First-principles data

alpha-CaSiN2 by optB88-vdW => lattice parameter along the a axis 5.131 angstrom, b-axis length 10.213 angstrom, c 14.859 angstrom [experimental value: a = 5.123, b = 10.207, c = 14.823 Å (150 K, diffraction, on the paper's own axes)]
Mg7Si4O14(OH)2 (C2, monoclinic) by r2SCAN, at 300 K with vibrations => mean atomic volume 9.4 Å³/atom [experimental value: Mg7Si4O14(OH)2 (Pmma): volume = 9.28 Å³/atom (diffraction)]
Mg48Si34O85(OH)62 (Pm, monoclinic) by r2SCAN+rVV10 => lattice parameter along the a axis 7.198 angstrom, b-axis length 9.212 angstrom, c 43.269 angstrom, unit-cell angle β 91.17 degrees
phenacite-type Ge3N4 by DFT-PBEsol => mean atomic volume 12.4 Å³/atom
ilmenite-type NaBiO3 by MS2 => lattice parameter along the a axis 5.586 angstrom, c 15.923 angstrom [experimental value: a = 5.567, c = 15.989 Å (neutron powder diffraction)]
CsTi3Bi5 (P6/mmm, hexagonal) by DFT-r2SCAN => lattice parameter along the a axis 5.802 angstrom, c 9.753 angstrom
wüstite (FeO) by BEEF-vdW => site-resolved spin magnetic moment of Fe 3.40 Bohr magnetons [experimental value: ordered moment = 4.03 μB (for Fe, for the composition Fe₀.₉₉O, at 8 K, by neutron diffraction, on a powder)]
langbeinite-type Tl2Cd2(SO4)3 by MS2 => ΔEf -1.33 eV atom⁻¹